| Formula | Symmetry | Case | Method | Remark | Result | experiment |
|---|---|---|---|---|---|---|
| Li8GeO6 | P63cm, no. 185 | T/K = 600 | r2SCAN meta-GGA | - | lattice thermal conductivity (a) 3.9 W/(m K); lattice thermal conductivity (b) 3.9 W/(m K); lattice thermal conductivity (c) 3.7 W/(m K) | - |
| Zn2Fe2OTe3 | P-4m2, no. 115 | - | HSE06 hybrid DFT | - | electronic permittivity 7.93; refractive index 2.82; birefringence 0.007; reflectance below the gap 0.227; electronic polarisability 30.5 Å³ per formula unit | - |
| HgGeTe | P3m1, no. 156 | electrons as charge carriers | HSE06 with spin–orbit coupling | - | Seebeck coefficient at 900 K (doping 1e+18 per cm³) -14 μV/K; Seebeck coefficient at 900 K (doping 1e+19 per cm³) -14 μV/K; Seebeck coefficient at 900 K (doping 1e+20 per cm³) -14 μV/K; Seebeck coefficient at 900 K (doping 1e+21 per cm³) -14 μV/K | - |
| Ca2VN3 | C2/c, no. 15 | electrons as charge carriers | r2SCAN with spin–orbit coupling | - | Seebeck coefficient at 900 K (doping 1e+18 per cm³) -764 μV/K; Seebeck coefficient at 900 K (doping 1e+19 per cm³) -566 μV/K; Seebeck coefficient at 900 K (doping 1e+20 per cm³) -368 μV/K; Seebeck coefficient at 900 K (doping 1e+21 per cm³) -174 μV/K | - |
| Li2O2 | P-6m2, no. 187 | - | r2SCAN meta-GGA | without LO-TO splitting | highest zone-center phonon 841 cm⁻¹ | Li2O2 (P63/mmc): highest zone-centre phonon = 790 cm⁻¹ (powder, Raman) |
| SrSnOSe | Pnma, no. 62 | - | r2SCAN+rVV10 and r2SCAN | - | electron Frohlich coupling 1.34; electron polaron binding 34 meV; electron polaron mass 0.38 m_e; hole Frohlich coupling 2.01; hole polaron binding 53 meV; hole polaron mass 1.2 m_e | - |
| As2Te2O9 | Cc, no. 9 | - | r2SCAN meta-GGA | - | strongest infrared line 756 cm-1; strongest infrared line's intensity 1648 km/mol; total infrared intensity 13323 km/mol; highest polar longitudinal frequency 902 cm-1 | - |
| Sr3Ga3Ge2NbO14 | P321, no. 150 | hole transport | r2SCAN with spin–orbit coupling | The holes are so heavy that they may hop rather than move in bands, which the calculation assumes | highest power factor over relaxation time (300 K) 13 ×10¹⁰ W/(m K² s); highest power factor over relaxation time (600 K) 13 ×10¹⁰ W/(m K² s); highest power factor over relaxation time (900 K) 12 ×10¹⁰ W/(m K² s) | - |
| ordered GaSb0.25As0.75 | P-43m, no. 215 | electrons as charge carriers | HSE06 with spin–orbit coupling | - | Seebeck coefficient at 300 K (doping 1e+18 per cm³) -155 μV/K; Seebeck coefficient at 300 K (doping 1e+19 per cm³) -50 μV/K; Seebeck coefficient at 300 K (doping 1e+20 per cm³) -49 μV/K | - |
| AgPtF6 | P-1 | - | r2SCAN meta-GGA | may be too low, without LO-TO splitting | highest phonon frequency 614 cm-1 | - |
| Cu2AlBSe4 | I-4 | - | r2SCAN meta-GGA | - | refractive indices for light polarised (across c) 2.802; refractive indices for light polarised (along c) 2.786 | - |
| Ca2Tl8Pb | P4/mmm, no. 123 | - | r2SCAN meta-GGA | - | volume 30 Å³ per atom | - |
| ordered ZnTe0.25Se0.75 | R3m, no. 160 | - | r2SCAN+rVV10 and r2SCAN | - | strongest Raman line 239 cm-1; strongest Raman line percent of area 34; strongest Raman line efficiency 67 ×10⁻⁹ per cm per sr; total Raman efficiency 200 ×10⁻⁹ per cm per sr; mean electronic permittivity 6.83 | - |
| pyroxene CaMnGe2O6 | - | T/K = 300 | r2SCAN+U | - | lattice thermal conductivity (a) 4.4 W/(m K); lattice thermal conductivity (b) 3.3 W/(m K); lattice thermal conductivity (c) 6.0 W/(m K) | - |
| Ho6WO12 | R-3, no. 148 | - | r2SCAN meta-GGA | - | highest phonon frequency 802 cm-1; mean phonon frequency 329 cm-1; Debye temperature of the mean phonon frequency 631 K; widest phonon gap 99 cm-1; zero point energy 61.1 meV/atom; isochoric specific heat at 298 K 0.274 J/(g K) | - |
| La2SnO2S3 | Pnma | - | r2SCAN meta-GGA | - | rms displacement at 298 K (O, a) 0.082 Å; rms displacement at 298 K (O, b) 0.094 Å; rms displacement at 298 K (O, c) 0.081 Å; rms displacement at 298 K (S, a) 0.104 Å; rms displacement at 298 K (S, b) 0.140 Å; rms displacement at 298 K (S, c) 0.107 Å | - |
| Ba2Ca2P2O | I4/mmm | - | r2SCAN+rVV10 | - | energy above hull 0.0 meV/atom; cohesive energy 4.63 eV/atom; density 4.04 g/cm³ | - |
| CdGa4As4S | R3m, no. 160 | - | r2SCAN meta-GGA | - | mean on site force constant (Cd) 95 N/m; mean on site force constant (Ga) 155 N/m; mean on site force constant (As) 176 N/m; mean on site force constant (S) 133 N/m | - |
| chalcopyrite Ga0.5Al0.5As | - | - | r2SCAN meta-GGA | - | computed band gap 1.8 eV | - |
| MgFeCrO4 | Imma | at 600 K | r2SCAN+U | - | cubic forces at classical thermal displacements percent of harmonic 21; four phonon percent of heat carrying phonons scattering 7; tunnelling percent of conductivity 5 | - |
| MgSe2O7 | P-1, no. 2 | - | r2SCAN meta-GGA | - | electron Frohlich coupling 2.51; electron polaron binding 159 meV; electron polaron mass 1.2 m_e; hole Frohlich coupling 8.93; mean longitudinal polar phonon 61 meV | - |
| ScSnNbO6 | P42nm, no. 102 | electrons as charge carriers | HSE06 with spin–orbit coupling | - | Seebeck coefficient at 900 K (doping 1e+18 per cm³) -680 μV/K; Seebeck coefficient at 900 K (doping 1e+19 per cm³) -482 μV/K; Seebeck coefficient at 900 K (doping 1e+20 per cm³) -288 μV/K; Seebeck coefficient at 900 K (doping 1e+21 per cm³) -121 μV/K | - |
| K6Si2O7 | P21/c, no. 14 | - | r2SCAN meta-GGA | - | vibrational free energy (50 K) 61 meV/atom; vibrational free energy (100 K) 58 meV/atom; vibrational free energy (200 K) 44 meV/atom; vibrational free energy (298 K) 22 meV/atom; vibrational free energy (600 K) -84 meV/atom; vibrational free energy (1000 K) -279 meV/atom | - |
| CaZn2P2 | P-3m1, no. 164 | - | r2SCAN with spin–orbit coupling | The undoped crystal's own electrons and holes change the coefficient by 10 μV/K or more up to 10¹⁸ per cm³ at 900 K, and the second set's often at heavier doping and lower temperature too. Those values hang on the gap, and on giving electrons and holes the same relaxation time. r2SCAN usually makes a gap too narrow. HSE06 gives these bands a gap of 1.51 eV | undoped conductivity over relaxation time (600 K) 0.00021 ×10¹⁸ per Ω m s; undoped conductivity over relaxation time (900 K) 0.014 ×10¹⁸ per Ω m s | - |
| CrB2 | P63/mmc | - | r2SCAN meta-GGA | - | mean phonon frequency (Cr) 313 cm-1; mean phonon frequency (B) 666 cm-1 | - |
| AgInSnSe4 | Imma, no. 74 | T/K = 300 | r2SCAN+rVV10 | - | lattice thermal conductivity 1.8 W/(m K); isotopically pure lattice thermal conductivity 1.8 W/(m K); lattice thermal conductivity in 100 nm grains 1.1 W/(m K); lattice thermal diffusivity 1.1 mm²/s; isochoric heat capacity 1.55 MJ/(m³ K); heat capacity weighted anharmonic linewidth percent of frequency 3.8 | AgInSnSe4 (alloy, I-42d): thermal conductivity = 0.47 W/(m K) (295 K) |
| BaSrBiSbO6 | R3, no. 146 | hole transport | HSE06 with spin–orbit coupling | - | highest power factor over relaxation time (300 K) 25 ×10¹⁰ W/(m K² s); highest power factor over relaxation time (600 K) 48 ×10¹⁰ W/(m K² s); highest power factor over relaxation time (900 K) 63 ×10¹⁰ W/(m K² s) | - |
| SrSiTeO6 | P312, no. 149 | hole transport | r2SCAN with spin–orbit coupling | The holes are so heavy that they may hop rather than move in bands, which the calculation assumes | Seebeck coefficient at 900 K (doping 1e+18 per cm³) 913 μV/K; Seebeck coefficient at 900 K (doping 1e+19 per cm³) 715 μV/K; Seebeck coefficient at 900 K (doping 1e+20 per cm³) 517 μV/K; Seebeck coefficient at 900 K (doping 1e+21 per cm³) 318 μV/K | - |
| KAs4O6(N3) | P6/mmm, no. 191 | - | r2SCAN meta-GGA | - | vibrational free energy (50 K) 73 meV/atom; vibrational free energy (100 K) 70 meV/atom; vibrational free energy (200 K) 56 meV/atom; vibrational free energy (298 K) 34 meV/atom; vibrational free energy (600 K) -66 meV/atom; vibrational free energy (1000 K) -254 meV/atom | - |
| AgSc5S8 | F-43m | - | r2SCAN meta-GGA | - | static dielectric constant 14 | - |
| ordered CdSn0.5Si0.5P2 | I-4, no. 82 | - | r2SCAN meta-GGA | - | highest polar longitudinal frequency 472 cm-1 | - |
| Ag2SnTeSe2 | Cmc21 | - | r2SCAN with spin–orbit coupling | The undoped crystal's own electrons and holes change the coefficient by 10 μV/K or more up to 10¹⁸ per cm³ at 300 K, up to 10¹⁹ at 600 K and up to 10²⁰ at 900 K, and the second set's often at heavier doping and lower temperature too. Those values, of which some even have their sign reversed, hang on the gap, and on giving electrons and holes the same relaxation time. r2SCAN usually makes a gap too narrow. HSE06 gives these bands a gap of 0.63 eV | undoped Seebeck coefficient (c, 300 K) -249 μV/K; undoped Seebeck coefficient (c, 600 K) -136 μV/K; undoped Seebeck coefficient (c, 900 K) -93 μV/K | - |